Measurements on unstrained MnTe (P63/mmc) find a volume of 25.20 Å³/atom (diffraction). With MACE-MPA-0 (machine-learned potential), we obtain for hexagonal MnTe (space group P6<sub>3</sub>/mmc, no. 194) ((11-20) in-plane biaxial strain of +0.5%) a volume per atom of 24.1 Å^3/atom. With DFT (PBEsol), we obtain for PtPdCo2 (space group C2/m) a volume per atom of 12.9 Å^3/atom. In the lab, NaNO3 (R-3c) shows a volume of 12.50 Å³/atom (diffraction). With PET-MAD-S 1.6 (machine-learned potential), we obtain for nitratine (NaNO3) (space group R-3c) a volume per atom of 12.2 Å^3/atom. Experiment gives unstrained CdO (Fm-3m) a volume of 12.94 Å³/atom (diffraction). With DFT (PBEsol), we obtain for CdO (space group F-43m) (+2% biaxial strain in the (110) plane) a volume per atom of 16.5 Å^3/atom. Calculations on orthorhombic In<sub>4</sub>P<sub>2</sub>AsSb (space group Pmm2, no. 25) with GFN1-xTB (tight binding) yield a volume per atom of 28.6 Å^3/atom. Calculations on CdZn3O2Te2 (space group P-4m2) with MACE-MPA-0 (machine-learned potential) yield a volume per atom of 20.5 Å^3/atom. Experiment gives RhSb3 (Im-3) a volume of 24.59 Å³/atom (diffraction). With PET-MAD-S 1.6 (machine-learned potential), we obtain for skutterudite RhSb<sub>3</sub> a volume per atom of 25.2 Å^3/atom. With r2SCAN meta-GGA, we obtain for orthorhombic Hg<sub>3</sub>CdMgSe<sub>5</sub> (space group Imm2, no. 44) a volume per atom of 28.7 Å^3/atom. Calculations on InGaAs2 (space group P3m1) with DFT (PBEsol) yield a volume per atom of 25.4 Å^3/atom. Calculations on Ba2OsAlSe6 (space group Fm-3m) with r2SCAN meta-GGA yield a volume per atom of 25.2 Å^3/atom. With MACE-MPA-0 (machine-learned potential), we obtain for TiNbO4 (space group I-4m2) (+1.5% uniaxial strain along [001]) a volume per atom of 12.6 Å^3/atom. Calculations on monoclinic TiLuO<sub>3</sub>Cl (space group C2/m, no. 12) ((010) in-plane biaxial strain of +1.6%) with DFT (PBE) yield a volume per atom of 15.0 Å^3/atom. With PET-OMAD-S (machine-learned potential), we obtain for Tl2AgAsI6 (space group Fm-3m) (at 2 GPa) a volume per atom of 34.4 Å^3/atom. Calculations on Tb2Fe12P7 (space group P-6) with DFT (PBE) yield a volume per atom of 12.1 Å^3/atom. With DFT (PBEsol), we obtain for hexagonal InCsO<sub>2</sub> (space group P6<sub>3</sub>/mmc, no. 194) a volume per atom of 16.7 Å^3/atom. Calculations on SiGe7 (space group P-43m) (+1% biaxial strain in the (110) plane) with GFN1-xTB (tight binding) yield a volume per atom of 24.3 Å^3/atom.